First-principles data

When a (010) slab of orthorhombic ScCuSnSe2Te (#63) (13.4 Å thin film) is calculated with HSE06 hybrid DFT, the theoretical energy gap is 0.41 eV.
We ran r2SCAN meta-GGA on a (100) slab of monoclinic In4AlP2Sb3 (#5) (14.6 Å thin film) and found that its ionisation energy is 4.49 eV.
When a neutral Mg vacancy (site 2 of 2) in Mg2YSi2 (P4/mmm) (30-atom cell, from the pure elements) is calculated with GGA-PBEsol, the ΔEf is 0.68 eV.
When neutral C_i in tetragonal AuAl (#129) (in the aluminum-rich limit, using a cell of 32 atoms) is calculated with r²SCAN+SOC (remark: doubtful: it includes the strain energy of another functional's geometry), the ΔEf is 2.49 eV.
When F_O (site 1 of 3) in monoclinic Ca2Co3O8 (#12) (on 1 of 16 sublattice sites) is calculated with BEEF-vdW (remark: doubtful: it includes the strain energy of another functional's geometry), the ΔE_sub is -1.30 eV.
In experiments on HoCuAs2 (P4/nmm), a = 3.861, c = 9.8 Å (ZrCuSi2 type, 4.5 K, high-resolution neutron powder diffraction). We ran GGA-PBEsol on tetragonal HoCuAs2 (#129) and found that its unit-cell parameter a is 3.872 Å, its c lattice constant is 9.553 Å, its density is 8.772 g/cm³, its nearest-neighbor distance averaged over all atoms is 2.642 Å and its closest atom–atom distance is 2.463 Å.
When a (100) slab of tetragonal Hf4CN (#109) (7.5 Å thin film) is calculated with r2SCAN meta-GGA, the work function is 3.55 eV.
We ran r2SCAN meta-GGA on a (001) slab of cubic SnSSe (#216) (10.6 Å thin film) and found that its γ_surf is 0.32 J/m^2.
We ran GGA-PBEsol on rhombohedral Pb5STe4 (#166) and found that its θD from the mean sound velocity is 190.9 K.
When neutral Pt_Ir (next to 8 Al and 2 Cu) in tetragonal Ir2PtCuAl8 (#89) (24-atom cell, μi = μi(pure element)) is calculated with SCAN (remark: doubtful: it includes the strain energy of another functional's geometry), the ΔEf is -0.27 eV.
When a neutral H interstitial in La3MnGaS7 (P63) (24-atom cell) is calculated with r2SCAN meta-GGA (remark: not the ground state), the theoretical largest spacing between adjacent energy levels near the Fermi level is 1.166 eV and the theoretical ε(lowest unoccupied) − ε(highest occupied) is 0.048 eV.
When Si substituting for Al in MgLa2Al (P4/mmm) (1 in 8) is calculated with r2SCAN meta-GGA, the unit-cell parameter a is 3.842 Å, the c lattice constant is 7.991 Å, the average distance from the dopant site to its 8 nearest neighbors is 3.195 Å and the volume change per atom is -0.533 %.
In experiments on BeO (P63mc), the band gap is 10.6 eV. When bromellite (BeO) is calculated with r²SCAN+SOC, the theoretical largest spacing between adjacent energy levels near the Fermi level is 8.605 eV and the theoretical ε(lowest unoccupied) − ε(highest occupied) is 8.605 eV.
When Zn_Ga in orthorhombic GaAl3PAs3 (#25) (on 1 of 4 sublattice sites) is calculated with HSE06 hybrid DFT (remark: doubtful), the ΔE_sub is 1.33 eV.
When a (100) slab of tetragonal SrZn2GeSi (#107) (6.5 Å thin film) is calculated with r²SCAN+SOC (remark: doubtful), the N(E) within ~0.2 eV of EF is 0.416 states/eV per atom.
We ran HSE06 hybrid DFT on a (010) slab of monoclinic MoAs2 (#12) (8.2 Å thin film) (remark: doubtful: it includes the strain energy of another functional's geometry) and found that its γ_surf is 1.61 J/m^2.
We ran sX-LDA on a sheet of monoclinic SnPtO4 (#12) (2-layer slab) and found that its theoretical direct gap Eg,dir is 3.938 eV.
We ran r²SCAN+SOC on Zn_Ga in orthorhombic Y5Ru2Ga (#69) (on 1 of 4 sublattice sites) (remark: doubtful: it includes the strain energy of another functional's geometry) and found that its ΔE_sub is 0.70 eV.
When In_Zn (next to 1 Pd and 9 Zn) in triclinic LaPdZn11 (#2) (on 1 of 22 sublattice sites) is calculated with HSE06 hybrid DFT, the ΔE_sub is 0.09 eV.
When orthorhombic WCr (#74) is calculated with PET-OMat-S (machine-learned potential), the ΔHf is 0.07 eV atom⁻¹.
We ran r2SCAN meta-GGA on Al substituting for In (site 1 of 5) in In5GaAs4Sb2 (Pmm2) (1 in 10) and found that its unit-cell parameter a is 4.350 Å, its unit cell dimension b is 4.352 Å, its c lattice constant is 18.44 Å, its average distance from the dopant site to its 4 nearest neighbors is 2.501 Å and its volume change per atom is -1.861 %.
We ran HSE06 hybrid DFT on neutral V_Pt (4-fold site) in rhombohedral RbPt2Se3 (#166) (24-atom cell, μi = μi(pure element)) (remark: doubtful: it includes the strain energy of another functional's geometry) and found that its ΔEf is 2.76 eV.
When a (0001) slab of rhombohedral La2O3 (#167) (5.1 Å thin film) is calculated with MACE-MPA-0 (machine-learned potential), the γ_surf is 0.90 J/m^2.
We ran GGA-PBEsol on orthorhombic TbIr2B2 (#70) and found that its atomic volume is 14.4 Å³ per atom.
When a (11-20) slab of rhombohedral Ni2CuAl5 (#160) (6.9 Å thin film) is calculated with r²SCAN+rVV10, the γ_surf is 1.58 J/m^2.
When As substituting for Se in CdZnSSe (Pmn21) (1 in 8) is calculated with GGA-PBEsol, the ΔE_sub is 2.17 eV.
When Fe3Pt4Cu (P4/mmm) is calculated with SevenNet-l3i5 (machine-learned potential), the bulk modulus B0 is 219 GPa.
We ran GGA-PBEsol on Pd3PtNi6 (Pm) and found that its magnetization M is 0.54 Bohr magnetons per atom.
We ran r2SCAN meta-GGA on Ir_Sn in LN-type ZnSnO3 (on 1 of 8 sublattice sites) and found that its unit-cell parameter a is 5.264 Å, its c lattice constant is 13.96 Å, its average distance from the dopant site to its 6 nearest neighbors is 2.026 Å and its volume change per atom is -0.671 %.
We ran r2SCAN meta-GGA on a (001) film of CaNiIn2 (slab thickness of about 8 Å) and found that its work function is 3.95 eV.
When I_Te in 1T-SiTe2 (on 1 of 36 sublattice sites) is calculated with rVV10 (remark: doubtful), the N(E) within ~0.4 eV of EF is 0.500 states/eV per atom.
When a neutral Zn vacancy (14-fold site) in TaCu2Zn3 (P4/mmm) (24-atom cell, from the pure elements) is calculated with DFT-LDA (remark: doubtful: it includes the strain energy of another functional's geometry), the ΔEf is 2.34 eV.